Calculated properties

| crystal | symmetry | case | functional | remark | result | measured |
|---|---|---|---|---|---|---|
| F$_3$TlYb | Pm$\bar{3}$m | on the lattice of CsYbF3 | HLE17 | 4f levels left out | theoretical smallest valence-to-conduction band gap at the same k-point 5.902 eV | - |
| In$_4$S$_2$Se$_3$Te | Pm | at 4.5 GPa | LDA | - | atomic volume 22.5 Å3/atom | - |
| InScTe$_2$ | R$\bar{3}$m | - | r2SCAN+rVV10 | - | DOS within ~0.2 eV of E$_F$ 0.216 states/eV per atom; avg. Fermi velocity v$_F$ 2.677 10⁵ m/s | - |
| AsGeNiZr | P4/nmm | at 2 GPa | r²SCAN | - | atomic volume 15.9 Å3/atom | - |
| Mn3GeSn2 | P6/mmm | spins ferromagnetic | r²SCAN | - | DOS within ~0.4 eV of E$_F$ 0.473 states/eV per atom; spin polarisation near the Fermi level -20.00 %; maximum spin magnetic moment on a single atom 2.822 μB | - |
| CrN$_3$Nb$_2$ | I4/mmm | - | LAK | - | magnetic moment 0.49 Bohr magnetons per atom | - |
| Nb5W4 | I4/mmm | -1% biaxial strain in the (001) plane | r²SCAN | - | DOS within ~0.2 eV of E$_F$ 0.771 states/eV per atom; strain energy E$_s$ 4.363 meV/atom; direction-averaged in-plane stress σ$_{ip}$ (positive for tension) -3.691 GPa | - |
| MgCu2SiS4 | I-42m | - | r²SCAN | - | CBM effective mass 0.27 mₑ | - |
| FeNi$_3$ | I4/mmm | - | MS1 | doubtful: the average over energy may be far from the value at the Fermi level itself, and can even change the other way | DOS within ~0.2 eV of E$_F$ 0.723 states/eV per atom | - |
| K5AgO2Po | P4/mmm | - | HSE06 | - | CBM effective mass 0.48 mₑ | - |
| LiTiPtGa | P4/nmm | - | LDA (VWN) | - | DOS within ~0.4 eV of E$_F$ 0.457 states/eV per atom | - |
| CuF$_2$O$_3$W | P2$_1$/m | at 16 GPa | PET-OMat-S (machine-learned potential) | - | atomic volume 11.5 Å3/atom | - |
| GeTa2Se4 | C2/m | - | r²SCAN | - | average distance from the Ge site to its 6 nearest neighbors 2.827 Å | - |
| GeIrMnMo | F$\bar{4}$3m | - | LDA | - | DOS within ~0.2 eV of E$_F$ 0.379 states/eV per atom; avg. Fermi velocity v$_F$ 3.201 10⁵ m/s; spin polarisation near the Fermi level 34.57 %; maximum spin magnetic moment on a single atom 2.569 μB | - |
| CoAg2Cu2 | I4/mmm | -1% biaxial strain in the (001) plane | mTASK | - | magnetic moment 0.38 Bohr magnetons per atom | - |
| Cr$_4$Se$_8$Zr | P$\bar{3}$m1 | spins alternating (10-10) planes | HSE06 | - | magnetic moment 0.01 Bohr magnetons per atom | - |
| AgKO$_2$ | Pmmm | -1% biaxial strain in the (001) plane | HSE06 | - | theoretical energy band gap 2.37 eV | - |
| Se$_4$TiZr | P2/m | -3% biaxial strain in the (001) plane | PBEsol+DMFT | - | largest screened d-shell local moment in the paramagnetic phase 0.050 μB; largest equal-time local magnetic moment of any d shell 1.468 μB; m*/m$_{band}$ 1.054 | - |
| alpha-Ti | - | +1% biaxial strain in the (11-20) plane | r2SCAN-L | - | atomic volume 17.5 Å3/atom | unstrained Ti (P63/mmc): volume = 17.66 Å³/atom (diffraction) |
| TaFeTe2 | P3m1 | spins up-up-down | HSE06+D3(BJ) | doubtful: it includes the strain energy of another functional's geometry | ΔE vs. the FM-start solution -122.7 meV per Fe atom | - |
| CoNi$_2$Ti | P4/mmm | +2% biaxial strain in the (001) plane | mBEEF | - | magnetic moment 0.21 Bohr magnetons per atom | - |
| ilmenite LiNbO$_3$ | - | +1.5% uniaxial strain along [1-100] | vdW-DF-cx | doubtful | hole effective mass (harmonic mean over directions) 1.797 mₑ | - |
| AgBiIn | R3m | - | LDA | doubtful | avg. Fermi velocity v$_F$ 9.874 10⁵ m/s | - |
| AlNaTe$_2$ | P$\bar{3}$m1 | - | LDA | - | stiffness matrix element C13 19.48 GPa; stiffness matrix element C33 62.91 GPa; stiffness matrix element C44 18.94 GPa; Voigt-Reuss-Hill Poisson ratio ν$_{VRH}$ 0.264; speed of sound (longitudinal, polycrystalline) 3.812 km/s; transverse sound velocity v$_t$ of the polycrystalline aggregate 2.160 km/s | - |
| RbNa5As2 | P3m1 | - | PBEsol | - | shear modulus (VRH average) 9.82 GPa; Young's modulus (Voigt–Reuss–Hill average) 24.63 GPa; stiffness matrix element C11 41.22 GPa; stiffness matrix element C12 16.49 GPa; stiffness matrix element C13 8.93 GPa; stiffness matrix element C33 17.21 GPa | - |
| CdNa$_2$Se$_4$Sn | I$\bar{4}$ | on the lattice of Na2MnSnSe4 | PBEsol | - | theoretical energy band gap 1.26 eV | - |
| LuNi$_5$ | P6/mmm | - | r²SCAN | doubtful: it includes the strain energy of another functional's geometry | formation enthalpy -0.31 eV/atom | - |
| TaMoN2 | Pmma | - | LAK | doubtful: it includes the strain energy of another functional's geometry | formation enthalpy -0.68 eV/atom | - |
| zinc-blende CSn | F$\bar{4}$3m | - | PBEsol | - | atomic volume 15.9 Å3/atom | - |
| BaCd$_2$Rb$_2$S$_4$ | C2/m | - | HSE06 | doubtful | hole effective mass (harmonic mean over directions) 1.319 mₑ | - |
| AsCd$_2$Cu$_2$P | P$\bar{6}$m2 | - | PET-MAD-S 1.6 (machine-learned potential) | - | formation enthalpy 0.03 eV/atom | - |
| Ag$_2$Ge$_3$ | P6$_3$/mmc | - | PBEsol | - | formation enthalpy 0.22 eV/atom | - |